First-principles data

Within r2SCAN, orthorhombic Eu(SeO3)Br (space group Pnma) is found to have a volume of 20.3 Å³ per atom.
cubic MnZr4S8 (space group F-43m) was studied in r2SCAN, where its volume equals 22.5 Å³ per atom.
hexagonal LaZrAu2Ga2 (space group P-6m2) was studied in r2SCAN, where its volume equals 21.1 Å³ per atom.
Experiment gives Tm3Cu4Ge4 (Immm) a volume of 17.05 Å³/atom (diffraction). Within r2SCAN, orthorhombic Tm3Cu4Ge4 (space group Immm) is found to have a volume of 16.9 Å³ per atom.
triclinic Ca2La3NpN6 (space group P-1) was studied in r2SCAN, where its volume equals 16.8 Å³ per atom.
Within r2SCAN, monoclinic Ca2N2At (space group C2/c) is found to have a volume of 21.2 Å³ per atom.
Within r²SCAN+rVV10, Cs2MnPo2 (space group Ibam) is found to have a volume of 45.6 Å³ per atom.
Within r2SCAN, orthorhombic Fr2ZnPb (space group Cmcm) is found to have a volume of 47.4 Å³ per atom.
Within r²SCAN+rVV10, trigonal CsTlCdCl6 (space group P312) is found to have a volume of 33.8 Å³ per atom.
orthorhombic ZrNb5 (space group Cmmm) was studied in r2SCAN, where its volume equals 18.7 Å³ per atom.
Within r2SCAN, monoclinic La8Sn2Si (space group C2/m) is found to have a volume of 32.2 Å³ per atom.
Within r2SCAN, cubic HfOS (space group P213) is found to have a volume of 15.3 Å³ per atom.